Formula; Space group; System; Functional; Remark; Volume per atom [Å3/atom]; experiment
Hf2Zr2C3N; R3m; +1.5% uniaxial strain along [0001]; GGA-PBE; -; 12.7; -
Ba2RuSnO6; P4/mmm; -; GGA-PBE; -; 13.9; -
WReO6; I4/mmm; -; MACE-MPA-0 (machine-learned potential); -; 14.0; -
rock-salt AgF; -; -; r²SCAN; -; 14.9; volume = 14.89 Å³/atom (diffraction)
Ti2CuAl2; R3m; -; GGA-PBEsol; -; 15.5; -
ordered Sn0.125Si0.875C; Cm; at 9 GPa; GFN1-xTB (tight binding); -; 11.0; -
MoZrN2; P-6m2; -; r2SCAN+SOC; -; 10.9; -
cubic CaRuO3; Pm-3m; -; GGA-PBEsol; not the ground state; 11.6; CaRuO3 (Pnma): volume = 11.29 Å³/atom (diffraction)
ordered AlP0.25As0.75; Cm; -; SevenNet-l3i5 (machine-learned potential); -; 22.7; -
ordered CdS0.75Se0.25; P3m1; -; PET-OMAD-S (machine-learned potential); -; 25.6; -
B2NSb; P-6m2; -; rVV10; -; 16.4; -
CuAl2; I4/mmm; -; PET-OMat-S (machine-learned potential); -; 14.5; CuAl2 (I4/mcm): volume = 14.96 Å³/atom (diffraction)
BiPd; Cmc2_1; -0.8% biaxial strain in the (100) plane; GGA-PBEsol; -; 20.8; unstrained BiPd (Cmc21): volume = 20.90 Å³/atom (diffraction)
Ti3Mn3InSb; Amm2; +1.6% biaxial strain in the (001) plane; GGA-PBEsol; doubtful; 15.7; -
PbCl2-type BaF2; -; -; PET-OMAD-S (machine-learned potential); -; 17.6; BaF2 (Fm-3m): volume = 19.86 Å³/atom (diffraction)
ordered Ta0.5Nb0.5N; P4/mmm; -; r²SCAN; -; 10.7; -
Mn5CdS; P4/mmm; -; GGA-PBEsol; -; 13.1; -
ordered Si0.5Ge2.5Sb4; Pm; -; LDA; -; 31.9; -
TiSn2GeO8; P-1; -; MACE-MPA-0 (machine-learned potential); -; 11.4; -
bcc Fe; Im-3m; -; GGA-PBE; -; 11.4; volume = 11.78 Å³/atom (298 K, diffraction)
elpasolite Cs2AgBiBr6; -; -; GGA-PBEsol; -; 35.0; -
ordered Sn0.5Si0.5C; P3m1; -; rSCAN; -; 13.1; -
In2PBi; R3m; -; PET-MAD-S 1.6 (machine-learned potential); -; 31.6; -
LaAlGe; I41md; +1.5% uniaxial strain along [110]; PET-OMat-S (machine-learned potential); -; 23.9; unstrained LaAlGe (I41md): volume = 23.23 Å³/atom (diffraction)
LuTaO4; P-4m2; -; GGA-PBE; -; 11.4; LuTaO4 (P2/c): volume = 11.92 Å³/atom (diffraction)
GeZr2O6; P-3m1; -; MACE-MPA-0 (machine-learned potential); -; 10.7; -
Ge2SiC; P-6m2; -; LDA; -; 20.3; -
AuCu3Sn4; Pmma; -; r²SCAN; -; 19.8; -
BaSrHfTiO6; P4/nmm; -; GGA-PBEsol; -; 13.2; -
MoTaN2; P6_3/mmc; -; GGA-PBE; -; 10.5; -
Tl3Al3P3SbAs2; P31m; -; GGA-PBEsol; -; 25.8; -
Ag3Cu3SnSb; Pmm2; at 16 GPa; GGA-PBEsol; -; 14.7; -